Simulation summary

compound  symmetry  theory  remark  result  experimental value
Ge<sub>3</sub>H<sub>10</sub>Cl<sub>2</sub>N<sub>2</sub>O<sub>4</sub>  P-1, No. 2  MACE-MPA-0+D3(BJ) (machine-learned potential)  -  formation energy from the elements -0.2 eV/atom  -
HfVN<sub>2</sub>  Pmmn, No. 59  MS2  not the ground state; doubtful: it includes the strain energy of another functional's geometry  formation energy from the elements -1.4 eV/atom  -
Sc<sub>4</sub>RhCo<sub>3</sub>  P4/mmm, No. 123  HSE06  -  calculated energy gap 0.0 eV  -
silver(I) hexafluoroantimonate  Fm-3m, No. 225  SCAN+rVV10  -  mean atomic volume 19 Å³ per atom  AgSbF6 (Ia-3): volume 14.93 Å³/atom (diffraction)
VPt<sub>7</sub>Ge<sub>2</sub>  I4/mmm, No. 139  PBEsol  -  total magnetic moment per atom 0.1 μB per atom  -
IrPd<sub>3</sub>  Pm-3m, No. 221  PET-OMat-S (machine-learned potential)  without LO-TO splitting  ω<sub>max</sub>(Γ) 215 cm^-1  -
orthorhombic C6H18AlCl3N2  Pnma, orthorhombic  optB88-vdW  doubtful: the result may have an error that comes from the set-up or the analysis  effective mass of electrons 1.35 mₑ  -
Cd<sub>4</sub>SnS<sub>5</sub>  I4/mmm, No. 139  MACE-MPA-0 (machine-learned potential)  -  formation energy from the elements -0.5 eV/atom  -